1. N2Y3 [#166], neutral point defect C_i, nitrogen-rich, 35 atoms/cell: LDA (remark: doubtful: it includes the strain energy of another functional's geometry) formation energy -0.37 eV
2. PtRh3 (100) [#139], d_slab = 7.6 Å: vdW-DF-C09 work function 5.31 eV
3. BaSrSi [F-43m], neutral Ba vacancy, 24-atom cell: LDA (remark: doubtful) net spin moment of the cell 0.405 μB, largest spin moment on one atom 0.045 μB
4. ordered In0.25Al0.75P0.5Sb0.5 [#160]: HSE06 calculated widest gap near the Fermi level 1.172 eV, calculated gap between filled and empty levels 1.172 eV
5. AlCo2Mo (110) [#123], d_slab = 5.7 Å: HSE06 work function 4.59 eV
6. Li3Ba2NbN4 [C2/c], (001) surface, 14.3 Å film: HSE06 calculated band gap 2.37 eV
7. Ni7Zn3 [#12], point defect Al_Ni (site 2 of 4), dopant: Al, 14.3%: r2SCAN density of states within about 0.4 eV of the Fermi level 0.748 states/eV per atom, spin polarisation near the Fermi level -13.23 %, net spin moment of the cell 0.455 μB, largest spin moment on one atom 0.167 μB
8. BPd2 (001) [#58], d_slab = 4.7 Å: HSE06 density of states within about 0.2 eV of the Fermi level 0.345 states/eV per atom
9. BaCaZn2Ge2 [P-3m1], neutral Zn vacancy, 24-atom cell: r2SCAN mean outward shift of the defect site's first shell of neighbours 0.047 Å, largest shift of a host atom 0.093 Å
10. Pt4Se10Sn [#164]: HSEsol density of states within about 0.4 eV of the Fermi level 0.086 states/eV per atom
11. FeS4Sc2 [#141], point defect Co_Fe, site fraction 1/4: HSE06 net spin moment of the cell 15 μB, largest spin moment on one atom 3.496 μB
12. GeSi3C3Sn [Pm], neutral Ge vacancy, 32-atom cell: HSE06 density of states within about 0.4 eV of the Fermi level 0.045 states/eV per atom
13. Li4Zn2SiGeS8 [C2]: SevenNet-l3i5 (machine-learned potential) formation energy -0.96 eV/atom
14. CuAgBiO4 [P-1]: PBEsol+DMFT calculated band gap 0.00 eV
15. Ca4LuB3O10 [Cm], Al substituting for B (site 2 of 2), 1 in 6: PBEsol substitution energy 0.53 eV
16. CaCu4Ni2 [#139]: MACE-MPA-0 (machine-learned potential) elastic constant C44 40.14 GPa, Poisson's ratio (Hill average) 0.317, longitudinal speed of sound in a polycrystal 4.800 km/s, transverse speed of sound in a polycrystal 2.486 km/s, elastic Debye temperature 344.3 K
17. Ti3MoN2 [C2/m], (100) surface, 8.5 Å film: HSEsol (remark: doubtful: it includes the strain energy of another functional's geometry) surface energy 1.98 J/m2
18. NaO5PTe [#2], point defect N_O (site 5 of 5), site fraction 1/20: r²SCAN0 (remark: doubtful) calculated widest gap near the Fermi level 3.307 eV [experimental value: undoped NaO5PTe (P-1): band gap 3.83 eV (powder, 298 K, UV-vis-NIR diffuse reflectance)]
19. GaInSe3 [#12], sheet, 1 ML: r²SCAN+D3(BJ) ionization potential 6.48 eV
20. MoNb8 (110) [#139], d_slab = 13.8 Å: BEEF-vdW (remark: doubtful: it includes the strain energy of another functional's geometry) surface energy 2.26 J/m2
21. HfRh2Zn [#123], neutral point defect V_Hf, periodic cell with 32 atoms: r²SCAN+D3(BJ)+SOC density of states within about 0.4 eV of the Fermi level 0.309 states/eV per atom
22. RuV11 [#12], point defect Mn_V (site 1 of 5), site fraction 1/22: PBEsol density of states within about 0.4 eV of the Fermi level 1.219 states/eV per atom
23. Bi [#194]: r2SCAN lattice constant a 5.406 Å, lattice constant c 7.114 Å
24. Al4FeLa (001) [#51], d_slab = 20.7 Å: LDA work function 3.25 eV